Simulation summary

| formula | space group | theory | atomic volume [Å^3/atom] | measured |
|---|---|---|---|---|
| Ag2Ba3Te4 | Cm, monoclinic | r²SCAN+rVV10 | 36.4 | - |
| WAlO4 | C2/m, monoclinic | r²SCAN+D4 | 9.8 | volume 9.78 Å³/atom (diffraction) |
| ZnBaRaN2 | P4/nmm, tetragonal | r²SCAN+rVV10 | 23.1 | - |
| Ga2CdPt3 | P6/mmm, hexagonal | DFT-r2SCAN | 18.1 | - |
| NiMnGdB6 | Imm2, orthorhombic | DFT-r2SCAN | 9.1 | - |
| Li2SiSeS4 | Pnma | DFT-r2SCAN | 22.8 | - |
| Al6WTa | P4/mmm, tetragonal | DFT (LDA) | 14.9 | - |
| ZrHf2S6 | C2/m, monoclinic | DFT-r2SCAN | 23.7 | - |